With rev-vdW-DF2, we obtain for tungsten tetrachloride oxide in I4, No. 79 a computed smallest valence-to-conduction band gap at the same k-point of 1.918 eV. Calculations on NbNiGe in Pnma, No. 62 ((001)-plane biaxial strain: -1%) with PBEsol yield an average DOS within approximately ±0.4 eV of the Fermi level of 0.618 states/eV per atom, a strain energy E_s of 3.151 meV atom⁻¹ and a ⟨σ_∥⟩ (tension positive) of -3.493 GPa. Calculations on GeBi4Se7 in P-3m1, No. 164 with TASK yield a harmonic average of the effective mass of holes over crystal directions of 0.283 m_e. Calculations on ordered In0.6Al0.4Sb in C2/m, No. 12 with PBEsol yield an average DOS within approximately ±0.2 eV of the Fermi level of 0.550 states/eV per atom. Calculations on niobium(IV) sulfide in P-6m2, No. 187 (pressure: 1 GPa) with r2SCAN+D3(BJ) yield a cell volume per atom of 20.3 Å^3/atom. With HSE06, we obtain for MnFe5Tl4 in P4/mmm, No. 123 (remark: doubtful: the cell isn't fully relaxed) a cell volume per atom of 19.0 Å^3/atom. With PBEsol, we obtain for CdV2Se4 in C2/m, No. 12 (constrained to the MgV2Se4 lattice) a computed band-gap energy of 0.00 eV. Calculations on inverse perovskite Sr3GeO in Pnma, No. 62 (pressure: 6 GPa) with SG4 (remark: doubtful) yield an onset of the high-absorption region (α ≥ 10/μm) of 0.589 eV and an Im(ñ) at 589 nm of 2.004. Calculations on Au2Pb3 in P6_3/mmc, No. 194 ((0001)-plane biaxial strain: +1%) with r2SCAN yield a unit-cell parameter a of 4.802 angstrom, a unit cell dimension c of 13.60 angstrom, a ρ of 12.41 g/cm³, a ⟨d_NN⟩ of 2.933 angstrom, a shortest Au–X distance (X in the first shell) of 2.843 angstrom and a d_max from Au to its first coordination shell of 3.116 angstrom. With MGGAC, we obtain for C2H8N6NiS2 in P2_1/c, No. 14 (remark: doubtful) a harmonic average of the effective mass of holes over crystal directions of 4.877 m_e. Calculations on Ca2Rh3Pt in R-3m, No. 166 (pressure: 5 GPa) with r2SCAN yield a unit-cell parameter a of 5.254 angstrom, a unit cell dimension c of 13.03 angstrom, a ρ of 9.340 g/cm³, a ⟨d_NN⟩ of 2.783 angstrom, a shortest Pt–X distance (X in the first shell) of 2.649 angstrom and a d_max from Pt to its first coordination shell of 2.649 angstrom. With PET-OMat-S (machine-learned potential), we obtain for Ga3AlBP5 in R3m, No. 160 an elastic stiffness c44 of 47.80 GPa, a VRH Poisson's ratio of 0.245, a Vickers hardness (empirical model) of 7.948 GPa, a longitudinal wave velocity of the polycrystalline aggregate of 6.664 km/s, a transverse wave speed c_T in a polycrystalline solid of 3.871 km/s and an elastic-constant Debye temperature T_D of 479.3 K. Calculations on Li2CrBr4 in C2/m, No. 12 with HSE06 yield a computed band-gap energy of 2.94 eV. With PET-OMat-S (machine-learned potential), we obtain for Y5P4S in Immm a B_0 of 84 GPa. Calculations on LiLa2RuO6 in C2/m, No. 12 (-3.6% biaxial (001) strain at constant perpendicular cell length) with HLE16 yield a largest atomic spin magnetic moment of 2.015 μ_B. As measured, unstrained LiLa2RuO6 (P21/c) has an ordered moment of 2.2 μB (powder, for Ru, neutron diffraction). With MACE-MPA-0 (machine-learned potential), we obtain for Pr2SeH4 in R-3m, No. 166 a formation energy per atom of -0.99 eV/atom. Calculations on LiYO2 in P4/nmm, No. 129 with rev-vdW-DF2 yield a formation energy per atom of -3.02 eV/atom. With PBEsol+DMFT, we obtain for CoAgCuAl5 in P3m1, No. 156 a maximum long-time d-shell magnetic moment in the paramagnetic phase of 0.064 μ_B, a highest instantaneous on-site magnetic moment of the d electrons of 1.296 μ_B and a QP mass enhancement of 1.087. With r2SCAN+rVV10, we obtain for ordered Sn1.5Si0.5C3 in R3m, No. 160 a computed band-gap energy of 0.00 eV. With OFR2, we obtain for YGaGe in P63/mmc an average DOS within approximately ±0.2 eV of the Fermi level of 0.309 states/eV per atom. With HISS, we obtain for KNp2Se6 in Immm, No. 71 a net spin moment of 0.67 μ_B/atom. With r2SCAN, we obtain for Co4Au5 in I4/mmm an average DOS within approximately ±0.2 eV of the Fermi level of 0.645 states/eV per atom and a largest atomic spin magnetic moment of 2.013 μ_B. Calculations on K2LiRhF6 in Fm-3m, No. 225 with PET-MAD-S 1.6 (machine-learned potential) yield a cell volume per atom of 12.9 Å^3/atom. Calculations on La2NiSnO6 in P4/mmm with LAK yield a net spin moment of 0.20 μ_B/atom. With PET-OMat-S+D3(BJ) (machine-learned potential), we obtain for Hf2Sn3S4Se6 in P3m1, No. 156 ((0001)-plane biaxial strain: -0.75%) a strain energy E_s of 1.220 meV atom⁻¹ and a ⟨σ_∥⟩ (tension positive) of -1.119 GPa. With r2SCAN-L, we obtain for TeS2 in P63/mmc (remark: doubtful: it includes the strain energy of another functional's geometry) a structural energy difference relative to the P212121 form of 199.9 meV atom⁻¹. With vdW-DF-cx, we obtain for rhombohedral LaCuO3 (+1% biaxial (0001) strain at constant perpendicular cell length) an average DOS within approximately ±0.2 eV of the Fermi level of 0.290 states/eV per atom, a strain energy E_s of 2.817 meV atom⁻¹ and a ⟨σ_∥⟩ (tension positive) of 3.591 GPa. Calculations on Hf2Zr2Pt3Au in Fmm2 with HSE03 yield an average DOS within approximately ±0.4 eV of the Fermi level of 0.746 states/eV per atom. With PBEsol, we obtain for FePd5 in Cmmm, No. 65 a unit-cell parameter a of 3.828 angstrom, a unit-cell parameter b of 11.45 angstrom, a unit cell dimension c of 3.881 angstrom, a ρ of 11.48 g/cm³ and a ⟨d_NN⟩ of 2.672 angstrom. With r2SCAN+D3(BJ)-ATM, we obtain for C6H6O4 in P2_1, No. 4 (pressure: 4 GPa) an electron effective mass of 1.80 m_e. With r2SCAN+rVV10, we obtain for Ge8H26Al2N4 in P-1, No. 2 a harmonic average of the effective mass of holes over crystal directions of 2.522 m_e. Calculations on MgHg4Zn3Se8 in P3m1, No. 156 (constrained to the MgHg4Zn3S8 lattice) with HSE06 yield a computed band-gap energy of 1.18 eV.